PBEsol gives ScInGa2N4 (P2/m) (+3% uniaxial strain along [001]) a mean atomic volume of 11 A^3/atom.
PBEsol predicts that Sc2MoAl3 (#166) has a mean atomic volume of 18 A^3/atom.
MACE-MPA-0 (machine-learned potential) gives Sc3SnO (#221) a mean atomic volume of 18 A^3/atom.
HSE06 predicts that Ga3In2As4Sb (#44) has a mean atomic volume of 26 A^3/atom.
r²SCAN gives Mg2CdZnSe4 (#8) a mean atomic volume of 26 A^3/atom.
rVV10 predicts that WSSe (#8) has a mean atomic volume of 20 A^3/atom.
optB88-vdW predicts that Cd3SSe2 (#9) has a mean atomic volume of 28 A^3/atom.
PBEsol predicts that lead sesquioxide (#14) (+1% uniaxial strain along [100]) has a mean atomic volume of 16 A^3/atom. Experiment gives unstrained Pb2O3 (P21/c) a volume of 15.28 Å³/atom (diffraction).
PET-MAD-S 1.6 (machine-learned potential) predicts that CaAg2Ge2 (I4/mmm) (-1% uniaxial strain along [110]) has a mean atomic volume of 20 A^3/atom. As measured, unstrained CaAg2Ge2 (I4/mmm) has a volume of 20.49 Å³/atom (diffraction).
PBEsol predicts that MoP (P-6m2) (-3% biaxial strain in the (11-20) plane) has a mean atomic volume of 14 A^3/atom. In experiments on unstrained MoP (P-6m2), the volume is 14.35 Å³/atom (diffraction).
LDA predicts that CaSn2 (#164) (+4.5% uniaxial strain along [11-20]) has a mean atomic volume of 29 A^3/atom.
r²SCAN gives Y3Rh2Ag (#123) a mean atomic volume of 21 A^3/atom.
HSE06 predicts that TlGaF6 (#148) has a mean atomic volume of 14 A^3/atom.
PET-MAD-S 1.6 (machine-learned potential) predicts that potassium metatitanate (#44) has a mean atomic volume of 16 A^3/atom.
PET-MAD-S 1.6 (machine-learned potential) predicts that MgZn3Se3Te (#156) has a mean atomic volume of 25 A^3/atom.
r²SCAN predicts that Ta2Nb4MoW5 (Cm) has a mean atomic volume of 17 A^3/atom.
r²SCAN predicts that Ga2PSb (R3m) (+2.4% biaxial strain in the (0001) plane) has a mean atomic volume of 25 A^3/atom.
r²SCAN predicts that NbNi2 (#69) has a mean atomic volume of 13 A^3/atom.
PBEsol gives Ti3CuAl2 (#123) a mean atomic volume of 15 A^3/atom.
r²SCAN gives InGaAl3N5 (#160) (-1.5% biaxial strain in the (0001) plane) a mean atomic volume of 11 A^3/atom.
MACE-MPA-0 (machine-learned potential) predicts that Sn2Pb3Si3 (Amm2) has a mean atomic volume of 31 A^3/atom.
PBEsol gives KRbF4 (Cmmm) a mean atomic volume of 18 A^3/atom.
HSE06 predicts that SnHgS2 (#164) (remark: doubtful: it relaxed to a cell whose proportions differ from the given one's by over 8%) has a mean atomic volume of 29 A^3/atom.
r²SCAN gives wurtzite MgO (P63mc) a mean atomic volume of 12 A^3/atom. Experiment gives MgO (Fm-3m) a volume of 9.34 Å³/atom (diffraction).